## InCdCuS3 (#8)
PBEsol results
formation energy: -0.55 eV per atom

## Zr4Ta4Ag3Au (I4mm)
PBEsol results
formation energy: -0.15 eV per atom

## Ga3ScZn2O8 (#166)
MACE-MPA-0 (machine-learned potential) results
volume: 11.2 Å³ per atom

## Sn2Mg2SSe3 (#25)
HSE06 results
calculated smallest direct gap: 1.438 eV

## HIrS2 (P3m1)
PBEsol results
formation energy: -0.35 eV per atom

## Ag2KPS4 (#121)
HSE06 results
calculated band gap: 2.44 eV
experimental value: band gap = 2.92 eV (powder, optical absorption edge)

## Ga2Sc2La (#139)
SG4 results
remark: without LO-TO splitting
highest zone-center phonon frequency: 239 cm⁻¹

## Al4V2Hf (#139)
r²SCAN results
lowest optical phonon at the zone centre (negative if imaginary): 106.9 cm⁻¹

## AuCuSr2O4 (#123)
LAK results
remark: doubtful: it includes the strain energy of another functional's geometry
formation energy: -1.89 eV per atom

## AlInSb2 (#160), +1.5% biaxial strain parallel to (0001), zero out-of-plane strain
PBEsol results
energy relative to the unstrained cell: 4.475 meV/atom
mean in-plane stress, positive in tension: 1.637 GPa

## Zr4Pt4PbGeSn2 (#8)
r²SCAN results
density: 10.78 g/cm³
mean distance to the nearest neighbour: 2.701 Å
lattice constant a: 14.88 Å
lattice constant b: 4.489 Å
lattice constant c: 7.784 Å
β of the conventional cell: 100.1 °

## Ru2SiP (#123)
r²SCAN results
resistivity from phonons at 300 K (in the basal plane): 24.83 μΩ cm
resistivity from phonons at 300 K (along c): 34.62 μΩ cm
electron-phonon coupling constant λ: 1.156
electrons' mean free path at 300 K: 4.825 nm

## Nb2WTiC4 (P3m1)
r²SCAN results
density: 8.735 g/cm³
mean distance to the nearest neighbour: 2.211 Å
lattice constant a: 3.010 Å
lattice constant c: 11.28 Å
mean distance from the Ti site to its 6 nearest neighbours: 2.225 Å

## BiCsTe2 (#160)
M05 results
calculated smallest direct gap: 2.966 eV

## RuMoVTi (#216)
M06-SX results
density of states within about 0.2 eV of the Fermi level: 0.572 states/eV per atom
mean Fermi velocity: 5.924 10⁵ m/s

## Al2TeSe (#187)
rVV10 results
lowest optical phonon at the zone centre (negative if imaginary): 20.54 cm⁻¹

## LaYV2O8 (I-4), -3% biaxial strain in the (100) plane, other dimensions held
HSE06 results
calculated band gap: 4.39 eV

## PdPtTe4 (#164)
rSCAN results
remark: doubtful: the average over energy may be far from the value at the Fermi level itself, and can even change the other way
density of states within about 0.2 eV of the Fermi level: 0.430 states/eV per atom

## Li2MnSnSe4 (I-4), +3% biaxial strain in the (001) plane
HSE06 results
strain normal to the (001) plane: -3.851 %

## HfTi2SiC4 (P3m1)
r²SCAN+D3(BJ)-ATM results
formation energy: -0.33 eV per atom

## WAl2O6 (#162), (0001) plane strained biaxially by -1.2%
r²SCAN+D3(BJ)-ATM results
volume: 9.1 Å³ per atom

## defect chalcopyrite Ga2MnSe4
r²SCAN results
net magnetic moment: 0.71 μB per atom

## Na2Li2SeTe (#99)
PET-OMat-S (machine-learned potential) results
volume: 24.4 Å³ per atom

## HfAuCuZn (F-43m)
HSEsol results
lowest optical phonon at the zone centre (negative if imaginary): 109.5 cm⁻¹

## AuPd2Zr (#139), under 5 GPa pressure
PBEsol results
density of states within about 0.2 eV of the Fermi level: 0.318 states/eV per atom
mean Fermi velocity: 5.995 10⁵ m/s

## Cu2SiS3 (Imm2)
MACE-MPA-0 (machine-learned potential) results
bulk modulus: 78 GPa

## KTe (#55), -2.4% biaxial strain parallel to (001), zero out-of-plane strain
HSE06 results
calculated band gap: 1.54 eV

## In5As4Sb (#160), under 1 GPa pressure
r²SCAN results
calculated band gap: 0.00 eV

## InRu3Zr2 (#123), constrained to the Ta2Ru3In lattice
r²SCAN results
density of states within about 0.2 eV of the Fermi level: 0.340 states/eV per atom
Drude plasma energy (mean over directions): 4.894 eV
Drude plasma energy (in the basal plane): 4.977 eV
Drude plasma energy (along c): 4.725 eV
resistivity times mean free path, ρλ (mean over directions): 14.46 10⁻¹⁶ Ω m²
resistivity times mean free path, ρλ (in the basal plane): 14.79 10⁻¹⁶ Ω m²

## In2Ag2Se3Te (#5)
SevenNet-l3i5 (machine-learned potential) results
formation energy: -0.39 eV per atom

## Hf3TiRh4Sb4 (P-43m)
PET-OMat-S (machine-learned potential) results
formation energy: -0.89 eV per atom

## SnAlY6C2 (#225)
PBEsol results
volume: 22.6 Å³ per atom